First-principles data

Nb4InSiC2 [P-6m2, #187] was studied in PBEsol, where its density of electronic states g(E) within roughly 0.2 eV on either side of the Fermi level equals 0.429 states/eV per atom, its Hill shear modulus equals 103.3 GPa, its Hill-averaged Young's modulus equals 262.8 GPa, its elastic stiffness constant C11 equals 298.7 GPa, its elastic stiffness constant C12 equals 111.8 GPa and its elastic stiffness constant C13 equals 154.0 GPa. Experimentally, Cd0.75Zn0.25O (alloy, Fm-3m) has an optical gap of 2.8 eV. Within HSE06, ordered Cd0.75Zn0.25O [P-43m, #215] is found to have a computed band gap of 1.2 eV. Within r2SCAN+rVV10, ordered In0.5Ga1.5O3 [Cm, #8] is found to have a formation energy from the elements of -2.1 eV per atom. Within PBEsol+D3(BJ), Ca2MgSbBi [Cmc2_1, #36] (remark: doubtful: it includes the strain energy of another functional's geometry) is found to have a formation energy from the elements of -0.8 eV per atom. LaPtAsO6 [P312] (on the lattice of LaPtSbO6) was studied in LDA, where its softest optical mode frequency at q = 0 (negative if unstable) equals 106.4 1/cm, its ⟨ε∞⟩ equals 5.277, its orientationally averaged refractive index in the long-wavelength limit equals 2.297 and its ne − no equals -0.327. Within PBEsol, PtB [Pnma] is found to have a computed band gap of 0.0 eV. Within WC, TaTiPd2Cu2Al2 [P-4m2, #115] is found to have a density of electronic states g(E) within roughly 0.2 eV on either side of the Fermi level of 0.291 states/eV per atom. Within HSE06, half-Heusler TiIrAs is found to have a computed band gap of 1.7 eV. Within HISS, Ba2Zn3Ga [Pmm2] is found to have a density of electronic states g(E) within roughly 0.2 eV on either side of the Fermi level of 0.644 states/eV per atom. Within HISS, TaNiSi [F-43m, #216] (-1% isotropic strain within the (001) plane) (remark: without LO-TO splitting) is found to have a highest Γ-point phonon frequency of 334 1/cm. Within HSE06, Al4InNPAs3 [Cm, #8] is found to have a computed minimum direct band gap of 1.464 eV and an orientationally averaged effective hole mass (harmonic average) of 0.387 m_0. Within SevenNet-0 (machine-learned potential), CsKO2Cl [Cm, #8] (same cell size and shape as CsRbO2Cl) (remark: without LO-TO splitting) is found to have a highest Γ-point phonon frequency of 1096 1/cm. PtZn2 [P-3m1, #164] was studied in HSE06 (remark: doubtful), where its average vF equals 10.51 10⁵ m/s. Within TASK, In2Al3P3Sb2 [R3m, #160] is found to have a computed minimum direct band gap of 0.765 eV. Within PBEsol, Ca2Zn3Se3TeS [Cm, #8] is found to have a computed minimum direct band gap of 1.131 eV. Ni4AlGe3 [Im-3m] was studied in HSE06, where its computed band gap equals 0.0 eV. WPd2 [Immm, #71] (+3% isotropic strain within the (001) plane) was studied in r²SCAN, where its softest optical mode frequency at q = 0 (negative if unstable) equals 96.23 1/cm. Within HSE06, YAu2Al [Fm-3m, #225] (remark: without LO-TO splitting) is found to have a highest Γ-point phonon frequency of 195 1/cm. As measured, unstrained SiC (3C (zinc blende), F-43m) has a highest zone-centre phonon of 797.5 cm⁻¹ (292 K, FTIR reflectance). Within BEEF-vdW, SiC [P3m1, #156] (+1.5% isotropic strain within the (11-20) plane) (remark: without LO-TO splitting) is found to have a highest Γ-point phonon frequency of 882 1/cm. BaNi2Si2N [I4/mmm, #139] was studied in PBEsol, where its formation energy from the elements equals -0.8 eV per atom. TiRuTe [F-43m, #216] was studied in N12, where its volume equals 18 Å³ per atom. Ca3CoC4 [C2/m] (+1% biaxial strain in the (100) plane) was studied in PET-OMat-S (machine-learned potential) (remark: doubtful: it relaxed to a cell whose proportions differ from the given one's by over 8%; without LO-TO splitting), where its highest Γ-point phonon frequency equals 1632 1/cm. Within r2SCAN+SOC, Pd2Zn3 [R-3m, #166] is found to have a computed band gap of 0.0 eV. Within r²SCAN, NbVP [P-62m, #189] (remark: doubtful) is found to have a phonon contribution to the basal-plane electrical resistivity at 300 K of 115.4 μΩ cm, a phonon contribution to the c-axis resistivity at 300 K of 64.19 μΩ cm, an electron-phonon coupling parameter of 0.266 and a 300 K electron mean free path of 4.245 nm.